Calculated properties

PBEsol gives antifluorite Li2O (at 3 GPa) (remark: without LO-TO splitting) a highest optical phonon frequency at Γ of 557 cm-1. Measurements on Li2O (antifluorite, Fm-3m) at ambient pressure find a highest zone-centre phonon of 520 cm⁻¹ (powder, Raman spectroscopy).